Calculations on HITeTh [R3m, rhombohedral] with r2SCAN+rVV10 (remark: without LO-TO splitting) yield an ω_max(Γ) of 933 cm⁻¹. With r2SCAN+rVV10, we obtain for Ba₂BiFeS₅ [Pnma, orthorhombic] (remark: without LO-TO splitting) an ω_max(Γ) of 390 cm⁻¹. Calculations on electrons in Ca4P2Te [I-42d] with HSE06 + SOC yield a Seebeck coefficient α for a doping density of 1e+18/cm³ at 900 K of -811 μV K⁻¹, a Seebeck coefficient α for a doping density of 1e+19/cm³ at 900 K of -612 μV K⁻¹, a Seebeck coefficient α for a doping density of 1e+20/cm³ at 900 K of -414 μV K⁻¹ and a Seebeck coefficient α for a doping density of 1e+21/cm³ at 900 K of -220 μV K⁻¹. Calculations on electrons in Ba3NF3 [P21/m] with HSE06 + SOC yield a Seebeck coefficient α for a doping density of 1e+18/cm³ at 300 K of -510 μV K⁻¹, a Seebeck coefficient α for a doping density of 1e+19/cm³ at 300 K of -312 μV K⁻¹, a Seebeck coefficient α for a doping density of 1e+20/cm³ at 300 K of -123 μV K⁻¹ and a Seebeck coefficient α for a doping density of 1e+21/cm³ at 300 K of -27 μV K⁻¹. With DFT (r2SCAN), we obtain for Sc₈Te [P6̄2m, hexagonal] a mean phonon frequency ⟨ω⟩ for Sc atoms of 172 cm⁻¹ and a mean phonon frequency ⟨ω⟩ for Te atoms of 111 cm⁻¹. With DFT (r2SCAN), we obtain for InAlP2 [I-42d] a bandgap at 300 K computed with the r²SCAN functional of 1.86 eV. In the lab, In0.5Al0.5P (zincblende random alloy, F-43m) shows a smallest direct gap of 2.6 eV (film, low-temperature optical absorption). Calculations on PtSi3P2 [P1] (at 300 K) with DFT (r2SCAN) yield a 50% thermal conductivity accumulation frequency of 57 cm⁻¹ and a 90% thermal conductivity accumulation frequency of 102 cm⁻¹. Calculations on B₂Ba₂ClO₆Yb [P2₁/m, monoclinic] (for T = 600 K) with DFT (r2SCAN) yield an intragranular κ_lat along the a axis (grain size 100 nm) of 1.0 W/m-K, a grain-interior phonon thermal conductivity parallel to b at 100 nm grain size of 1.0 W/m-K and an intragrain lattice thermal conductivity along c for a grain size of 100 nm of 0.70 W/m-K.